First-principles data

GeSi2 [No. 74], 4.5 GPa; PBEsol; V/N: 20.0 Å³ per atom
α-SnO [P4/nmm], +3% biaxial strain in the (001) plane; rev-vdW-DF2; V/N: 18.5 Å³ per atom [measured: unstrained SnO (P4/nmm): volume 17.48 Å³/atom (diffraction)]
Cu5NiSn2 [No. 38], 2.5 GPa; PET-OMat-S (machine-learned potential); V/N: 13.8 Å³ per atom
As2Sb2Se3Te3 [Cm], at 4.5 GPa; MACE-MPA-0+D3(BJ) (machine-learned potential); V/N: 24.5 Å³ per atom
In2MnFeO6 [No. 187], +1.5% (0001) biaxial strain; PBEsol; V/N: 11.9 Å³ per atom
Cu2ZnSnS4 [No. 121]; PBEsol; V/N: 19.4 Å³ per atom [measured: Cu2ZnSnS4 (I-4): volume 20.02 Å³/atom (293 K, diffraction)]
alpha-TiO [C2/m]; GFN1-xTB (tight binding) (remark: doubtful: it relaxed to a cell whose proportions differ from the given one's by over 8%); V/N: 10.8 Å³ per atom [measured: volume 10.80 Å³/atom (diffraction)]
Li2BiSbS4 [No. 51]; PET-OMat-S (machine-learned potential); V/N: 21.7 Å³ per atom